Simulation summary

CdNaO2 in P4/mmm; SevenNet-0 (machine-learned potential); volume 13.0 Å³ per atom
rhombohedral N2 Na1 Ta1 in R-3m, on the lattice of CuTaN2; r2SCAN; hole mass (harmonic mean over directions) 0.855 m_e
monoclinic Mo4 S7 Se1 in Pm, -3% biaxial strain in the (001) plane; PBE+D3(BJ); lattice constant a 5.315 Å; lattice constant b 3.070 Å; lattice constant c 12.31 Å; density 5.682 g/cm³; mean distance to the nearest neighbour 2.390 Å; shortest distance from Se to its first shell of neighbours 2.506 Å
NaVO2 in R-3m, +3% biaxial strain in the (001) plane; r2SCAN (remark: not the ground state; doubtful: the gap is so narrow that the bands may be crossed or inverted); computed band gap 0.13 eV
monoclinic Al1 As3 Ga1 In2 P1 in Cm, +1.2% biaxial strain in the (001) plane; PET-OMat-S (machine-learned potential); volume 26.1 Å³ per atom
trigonal Ga1 In1 N2 in P3m1; GW (G0W0 from PBE); computed smallest direct gap 0.967 eV [lab value: In0.5Ga0.5N (alloy, wurtzite, P63mc): band gap 1.75 eV (film, 295 K, optical absorption)]
trigonal F6 Pt1 Rb2 in P-3m1, +2.25% shear strain between [11-20] and [1-100]; r2SCAN (remark: without LO-TO splitting); highest zone-center phonon frequency 586 cm⁻¹
tetragonal Au1 In1 in P4/mmm; r2SCAN; formation energy -0.15 eV per atom [lab value: Au1 In1 (phase not stated): formation enthalpy -10.8 kcal/mol, or -0.234 eV/atom (298.15 K)]
hexagonal Mo3 N4 Ru1 in P6$_{3}$mc, at 5 GPa; r2SCAN; computed band gap 0.00 eV
paraelectric LiTaO$_{3}$; PBEsol (remark: doubtful); formation energy -2.78 eV per atom [lab value: LiTaO3 (hexagonal, R3c): formation enthalpy -1419.2 kJ/mol (298 K)]
monoclinic K1 La1 S4 Si1 in P2$_{1}$/m, -0.5% uniaxial strain along [100]; PBEsol; mean electron effective mass 1.35 electron masses
Sc6InN7 in C2/m; SevenNet-0 (machine-learned potential) (remark: without LO-TO splitting); highest zone-center phonon frequency 617 cm⁻¹
Zr2As3NS12 in Pm; r2SCAN; volume 25.3 Å³ per atom
orthorhombic O5 Ta2 in Cmmm; mBJ; computed smallest direct gap 4.013 eV [lab value: O5 Ta2 (Amm2): band gap 4.0 eV (powder, diffuse reflectance)]
Mo1 Re1 S4, two-dimensional structure, +0.8% biaxial strain in its plane; PBE; energy relative to the unstrained cell 1.118 meV/atom; mean in-plane stress, positive in tension 0.700 N/m
monoclinic Ir1 Pt3 Si4 in Cm, -1.5% uniaxial strain along [001]; r2SCAN; lattice constant a 11.06 Å; lattice constant b 7.234 Å; lattice constant c 5.899 Å; density 12.52 g/cm³; mean distance to the nearest neighbour 2.405 Å; shortest distance from Pt to its first shell of neighbours 2.407 Å
tetragonal K1 Na2 P1 S4 in I-42m; PBE (remark: without LO-TO splitting); highest zone-center phonon frequency 515 cm⁻¹
Pb2AlNbO6 in P4/mmm; HSE06@PBE; computed smallest direct gap 2.279 eV
orthorhombic Ag1 Cu2 Sn1 in Pmm2; PBEsol (remark: doubtful); density of states within about 0.2 eV of the Fermi level 0.276 states/eV per atom
tetragonal La2 O7 V2 in I4$_{1}$/a; r2SCAN; net magnetic moment 0.18 μB per atom
trigonal Re1 S2 Se2 W1 in P3m1; PBE; computed band gap 0.00 eV
rhombohedral Ge1 Hf1 N1 Zr1 in R3m; PBEsol; formation energy -1.24 eV per atom
tetragonal Li1 Mg1 in P4/mmm; PET-OMAD-S (machine-learned potential) (remark: doubtful); volume 19.8 Å³ per atom
hexagonal delafossite CuScO$_{2}$; PBEsol; volume 12.6 Å³ per atom [lab value: volume 12.74 Å³/atom (290 K, diffraction)]
hexagonal As2 Be1 Ce2 Te1 in P-6m2, at 1.5 GPa; PBEsol (remark: doubtful); density of states within about 0.2 eV of the Fermi level 2.199 states/eV per atom; spin polarisation near the Fermi level 95.19 %
hexagonal Al2 S1 Se1 in P-6m2; GW (G0W0 from PBE) (remark: doubtful: differences from other cells or methods may come from unequal k-meshes, smearings or other settings); computed band gap 2.12 eV
orthorhombic Ba1 Cl2 in Pnma, -0.75% biaxial strain in the (100) plane; PBEsol; static dielectric constant 10.3 [lab value: unstrained Ba1 Cl2 (Pnma): static permittivity 11.4 (293 K, anhydrous, at 60 MHz)]
NbVCSn in P3m1, at 12 GPa; PBE; volume 16.0 Å³ per atom
rhombohedral Al1 F6 Ga1 in R-3, +1.5% biaxial strain in the (0001) plane; PBE; volume 12.3 Å³ per atom
Ge5Si11 in Pm, +2% biaxial strain in the (010) plane; GFN1-xTB (tight binding); energy relative to the unstrained cell 8.851 meV/atom; mean in-plane stress, positive in tension 3.030 GPa
monoclinic Au3 K1 S2 in C2/m, +2.25% uniaxial strain along [001]; r2SCAN; longest distance from S to its first shell of neighbours 2.341 Å
tetragonal Nb1 O6 Pb2 Zr1 in P4/mmm, -1.5% biaxial strain in the (001) plane; PET-MAD-S 1.6 (machine-learned potential); energy relative to the unstrained cell 7.500 meV/atom; mean in-plane stress, positive in tension -5.986 GPa